DFT results

r2SCAN predicts that NaCl-type copper(II) oxide (in the NiO lattice) has a computed bandgap energy of 0.00 eV. PBEsol gives Ga2Al2SiO8 in Cm (+0.75% (001) biaxial strain) a volume of 10.2 Å³ per atom. PBE predicts that lead hafnate in Amm2 has a mass density of 9.891 g/cc, a mean NN distance of 2.118 Å, an a-axis length of 4.145 Å, a length of lattice vector b of 5.869 Å, a lattice parameter c of 5.985 Å and a minimum Pb–neighbor distance d_min of 2.421 Å. PBE predicts that InGaPSb in R3m (uniaxial strain ∥ [0001]: -1.6%) has a volume of 28.2 Å³ per atom. As measured, unstrained ScN (rock-salt, Fm-3m) has a smallest direct gap of 2.1 eV. RPBE gives rock-salt ScN in Fm-3m (+3% uniaxial strain along [001]) (remark: doubtful: the gap is so narrow that the bands may be crossed or inverted) a computed direct gap Eg,dir of 0.953 eV. SevenNet-0 (machine-learned potential) gives SnSi2Ge3 in Imm2 (-2.4% (001) biaxial strain) a volume of 23.6 Å³ per atom. LDA predicts that chromium disulfide in Fd-3m has a density of states within about 0.4 eV of the Fermi energy of 0.681 states/eV per atom, a spin polarization near the Fermi level of 74.04 % and a largest local magnetic moment (spin contribution) of 2.374 Bohr magnetons. Measurements on MgFe2O4 (Fd-3m) find an ordered moment of 3.89 μB (spinel, for Fe, Fe3+ on tetrahedral A site, 14 mol% Mg on A sites, neutron diffraction). PBE gives MgFe2O4 in Fd-3m (remark: not the ground state) a density of states within about 0.4 eV of the Fermi energy of 0.575 states/eV per atom, a spin polarization near the Fermi level of 2.16 % and a largest local magnetic moment (spin contribution) of 3.906 Bohr magnetons. rigid-ion Morse (force field) gives MgZnO2 in P3m1 (at 16 GPa) a volume of 10.1 Å³ per atom. PBE predicts that the Cr-Pb compound CrPb in P6_3/mmc (remark: not the ground state; doubtful) has an average vF of 4.310 10⁵ m/s. PBE predicts that NaScTi2O6 (sodium scandium titanium oxide) in I-42m has a volume of 10.9 Å³ per atom. PET-OMat-S (machine-learned potential) gives InGa2Al2Sb5 (indium gallium aluminum antimonide) in R3m a Hill-averaged shear modulus GH of 24.77 GPa, a VRH Young's modulus of 62.23 GPa, a C11 of 79.13 GPa, a C12 of 26.01 GPa, a C13 of 21.06 GPa and a C33 of 88.59 GPa. MACE-MPA-0 (machine-learned potential) gives Al2AsSb in Pmn21 (-4.5% uniaxial strain along [010]) a volume of 25.8 Å³ per atom. rev-vdW-DF2 predicts that BePbF4 (beryllium lead fluoride) in Pnma has an average electron effective mass of 0.80 m_e. PET-MAD-S 1.6 (machine-learned potential) predicts that Al2NP in P-4m2 has a lowest optical phonon frequency at Γ (imaginary shown as negative) of 131.4 1/cm. PBEsol gives ordered Hf1.5Ti1.5N2 in R32 (under an applied pressure of 4 GPa) a computed bandgap energy of 0.00 eV. PBE+D3(BJ) predicts that MoVS4 (molybdenum vanadium sulfide) in P-6m2 has an a-axis length of 3.143 Å, a lattice parameter c of 11.82 Å, a mass density of 4.518 g/cc, a mean NN distance of 2.369 Å, a shortest V–neighbor distance in the first coordination shell of 2.342 Å and a d_max from V to its first coordination shell of 2.342 Å. SevenNet-l3i5 (machine-learned potential) predicts that Ta4VC5 in R-3m has a Hill-averaged shear modulus GH of 159.6 GPa, a VRH Young's modulus of 410.4 GPa, a C11 of 529.2 GPa, a C12 of 205.8 GPa, a C13 of 235.0 GPa and a C33 of 465.3 GPa. LDA predicts that SiGe in R-3m (on the lattice of SiSn) has a C33 of 77.69 GPa, a C44 of 39.70 GPa, a Poisson's ratio (Voigt–Reuss–Hill average) of -0.051, a longitudinal sound speed in the polycrystalline material of 4.985 km s⁻¹, a transverse elastic wave velocity in the polycrystal of 3.610 km s⁻¹ and a Debye temperature (elastic) of 393.2 K. As measured, unstrained Sn (I41/amd) has a volume of 27.06 Å³/atom (298 K, diffraction). GFN1-xTB (tight binding) gives white tin (tin) (uniaxial strain ∥ [110]: -2.4%) a volume of 22.1 Å³ per atom. PBEsol predicts that K2SnSe3 (potassium tin selenide) in P-1 has an enthalpy of formation of -0.86 eV/atom. PBE gives ZrSiN2O in P21 a static εr of 8.6. r2SCAN gives YAl2N3 (yttrium aluminum nitride) in C2/c a directionally averaged hole effective mass (harmonic mean) of 0.538 m_e. r2SCAN+rVV10 predicts that the Mo-Ru-Al compound MoRu2Al in Fm-3m has a density of states within about 0.2 eV of the Fermi energy of 0.904 states/eV per atom, an average vF of 2.575 10⁵ m/s, a Hill-averaged shear modulus GH of 99.67 GPa, a VRH Young's modulus of 266.1 GPa, a C11 of 363.9 GPa and a C12 of 220.5 GPa. PBEsol predicts that ordered GaAs0.5Sb0.5 in P-4m2 has a volume of 25.7 Å³ per atom. PBE gives ordered Sn0.5Si0.5O2 in P2_1 (uniaxial strain ∥ [010]: +1.5%) an average electron effective mass of 0.60 m_e. As measured, MnPt3 (Pm-3m) has a = 3.9 Å (cP4). PBEsol predicts that Cu3Au-type MnPt3 has a mass density of 18.30 g/cc, a mean NN distance of 2.739 Å, an a-axis length of 3.873 Å and a mean distance d_avg of the 12 nearest atoms from the Pt site of 2.739 Å. LDA predicts that Sn4S2SeTe in Pm ((001) in-plane biaxial strain of -1.5%, no out-of-plane cell relaxation) has a strain-induced change in total energy of 3.744 meV per atom and an average in-plane normal stress (+ tensile, − compressive) of -1.606 GPa. r2SCAN predicts that ordered In0.8Al0.2Sb in R3m has a volume of 34.0 Å³ per atom. PBEsol gives ordered AlP0.25As0.75 in Cm (-1.5% (001) biaxial strain) a lowest optical phonon frequency at Γ (imaginary shown as negative) of 66.63 1/cm, an average electronic part of the relative permittivity of 9.212 and a long-wavelength index of refraction (isotropic average) of 3.035. optB88-vdW gives Cd2AsBr in R3m (remark: doubtful: the cell is unstable against strain in DFT) a C44 of 5.53 GPa, a Poisson's ratio (Voigt–Reuss–Hill average) of 0.445, a longitudinal sound speed in the polycrystalline material of 2.717 km s⁻¹, a transverse elastic wave velocity in the polycrystal of 0.853 km s⁻¹ and a Debye temperature (elastic) of 92.27 K. r2SCAN+D4 gives a 2D slab of Bi5SbTe9 a computed bandgap energy of 1.13 eV.